LDA gives PdO2F2 (P-1) (+2.4% biaxial strain in the (100) plane, other dimensions held) a directional harmonic mean hole mass ⟨1/mh*⟩⁻¹ of 3.050 m_0. revTPSS gives rhombohedral Zr2WTi2C5 (R3m, no. 160) (ε_[0001] = +1%, uniaxial) a computed Eg of 0.00 eV. HISS predicts that tetragonal LaBi2O4Cl (P4/mmm, no. 123) (in the TmBi2O4Cl lattice) has a computed direct band gap of 3.249 eV. In the lab, unstrained LaBi2O4Cl (P21/c) shows a band gap of 2.79 eV (powder, optical absorption edge). r2SCAN gives Y6Si2PTe3 (C2/m) (+2% biaxial strain in the (001) plane) a lattice parameter a of 19.00 Å, a b lattice parameter of 4.285 Å, a c of 8.481 Å, a ρ_calc of 5.014 g/cm³, an average nearest-neighbor distance of 2.946 Å and a shortest Si nearest-neighbour distance of 2.864 Å. PBEsol predicts that tetragonal ordered Mg0.4Hg0.4Zn0.2Te (I-4m2, no. 119) has a computed Eg of 0.51 eV. SevenNet-l3i5 (machine-learned potential) gives monoclinic La2YCu3O6 (C2/m, no. 12) a heat of formation of -2.34 eV per atom. PBEsol gives monoclinic ordered W0.75Mo0.25O3 (Cm, no. 8) a computed Eg of 1.07 eV. PBEsol predicts that monoclinic Cs2BaZn2Se4 (C2/m, no. 12) (remark: without LO-TO splitting) has a highest-frequency Γ mode without LO–TO splitting of 229 cm-1. PBEsol predicts that tetragonal HfRh4Cu2Si (P4/mmm, no. 123) has a single-crystal elastic constant C33 of 262.8 GPa, a single-crystal elastic constant C44 of 121.4 GPa, a νH of 0.349, a vL (polycrystal) of 5.352 km/s, a transverse sound velocity vt of the polycrystalline aggregate of 2.580 km/s and a Debye temperature from elastic constants of 363.2 K. PBEsol predicts that monoclinic FeTi2Te4 (C2/m, no. 12) has an average Ti-site bond length (7 nearest neighbors) of 2.796 Å. TPSS gives orthorhombic Ti2CrSi6 (C222, no. 21) (in the V2CrSi6 lattice) a computed Eg of 0.00 eV. optB88-vdW gives tetragonal LuNb2Al4 (I4/mmm, no. 139) (+3% biaxial strain in (001), no Poisson relaxation) a density of states within about 0.2 eV of the Fermi energy of 0.536 states/eV per atom.